Crystal	Symmetry	Case	Functional	Remark	Result	experimental value
Nb2MoWSe8	Pmm2	-	HSE06+D3(BJ)	-	theoretical band gap 0.00 eV	-
monoclinic Ag3MnF7	Cm, No. 8	-	DFT-PBEsol	-	shear modulus (Hill average) 10.17 GPa; Young's modulus (Hill average) 28.25 GPa; largest spin moment on one atom 2.481 μB; Poisson's ratio (Hill average) 0.389; longitudinal speed of sound in a polycrystal 3.163 km/s; transverse speed of sound in a polycrystal 1.347 km/s	-
(0001) rhombohedral Nb2W5 surface	R-3m, No. 166	slab thickness = 12.9 Å	r2SCAN+SOC	-	density of states within about 0.2 eV of the Fermi level 0.632 states/eV per atom	-
ZnSiO3	Ibam	Nb substituting for Zn, 25% Nb	r2SCAN0	doubtful: differences from other cells or methods may come from unequal k-meshes, smearings or other settings	largest spin moment on one atom 1.446 μB	-
(110) monoclinic Ta5Cu surface	C2/m, No. 12	slab thickness = 12.8 Å	DFT-PBEsol	-	density of states within about 0.2 eV of the Fermi level 0.931 states/eV per atom	-
delafossite ScCuO2	R-3m, No. 166	substitutional Rh on the Sc site, 1 of 7 replaced	DFT-HSE06	-	theoretical widest gap near the Fermi level 3.330 eV; theoretical gap between filled and empty levels 3.330 eV	undoped ScCuO2 (3-layer polytype, R-3m): optical gap = 3.88 eV (powder, UV-vis absorption spectra)
Ca2MnI6	-	neutral antisite Mn on the Ca sublattice in a sheet, periodic cell with 36 atoms	DFT-r2SCAN	-	height between the outermost atoms 3.437 Å; mean outward shift of the defect site's first shell of neighbours -0.180 Å; largest shift of a host atom 0.187 Å	-
monoclinic Cs2CaCd2S4	C2/m, No. 12	neutral S vacancy (3-fold site), 36 atoms per supercell, pure elements as reference	DFT-r2SCAN	-	defect formation energy 2.75 eV	-
(100) tetragonal Sc5In2Al surface	I4/mmm, No. 139	slab thickness = 11.1 Å	r2SCAN+D3(BJ)-ATM	-	surface energy 1.32 J/m²	-
MgCdHg2Te4	I-42m	Ga substituting for Hg, 1 in 8	DFT (LDA)	doubtful: it includes the strain energy of another functional's geometry	substitution energy 0.20 eV	-
Pt2PdSe6	P-31m	-	HSE06+D3(BJ)	-	density of states within about 0.2 eV of the Fermi level 0.149 states/eV per atom	-
monoclinic Rb7KH2Cl2Br4	Cm, No. 8	-	DFT-PBEsol	-	energy of mixing from K4HClBr2 and Rb4HClBr2 in the P2/m structure 2.526 meV/atom	-
cubic Rb2NaTlF6	Fm-3m, No. 225	substitutional Sn on the Tl site, 1 of 4 replaced	TM	doubtful	net spin moment of the cell 0.405 μB; largest spin moment on one atom 0.053 μB	-
SnGe6	R-3m	neutral Ge vacancy (site 1 of 6), 42-atom cell, Ge-rich	MACE-MPA-0 (machine-learned potential)	-	defect formation energy 0.59 eV	-
(10-11) rhombohedral Ta2W3 surface	R-3m, No. 166	slab thickness = 15.0 Å	DFT-r2SCAN	-	work function 3.55 eV	-
rhombohedral Zr3TaTe8	R-3m, No. 166	-	r2SCAN+D3(BJ)	-	lattice constant a 7.787 Å; lattice constant c 21.00 Å	-
(110) tetragonal Hf2TaIr surface	P4/mmm, No. 123	slab thickness = 9.2 Å	DFT (LDA)	doubtful: it includes the strain energy of another functional's geometry	surface energy 2.39 J/m²	-
rhombohedral Mg3Y4Sn	R-3m, No. 166	-	DFT-r2SCAN	-	density of states within about 0.4 eV of the Fermi level 0.711 states/eV per atom	-
monoclinic PVS4	C2/m, No. 12	sheet, 1-layer slab	rVV10	-	energy of formation -0.52 eV per atom	-
(001) r-TiAl2 surface	-	slab thickness = 12.1 Å	DFT-r2SCAN	-	density of states within about 0.2 eV of the Fermi level 0.456 states/eV per atom	-
(110) cubic MgRhPdZn surface	F-43m, No. 216	slab thickness = 8.6 Å	r2SCAN+SOC	doubtful	density of states within about 0.2 eV of the Fermi level 0.309 states/eV per atom	-
(110) cubic TaMn2Si surface	Fm-3m, No. 225	slab thickness = 4.1 Å	DFT-r2SCAN	-	density of states within about 0.2 eV of the Fermi level 0.787 states/eV per atom; spin polarisation near the Fermi level 9.77 %; largest spin moment on one atom 2.561 μB	-
triclinic Pb2Sn2S3Te	P-1, No. 2	neutral S vacancy (next to 2 Pb and 4 Sn), 32 atoms per supercell, pure elements as reference	BEEF-vdW	doubtful: it includes the strain energy of another functional's geometry	defect formation energy 2.24 eV	-
Ba2SH2	P-3m1	(10-11) surface, 10.2 Å film	TPSS	doubtful: it includes the strain energy of another functional's geometry	surface energy 0.66 J/m²	-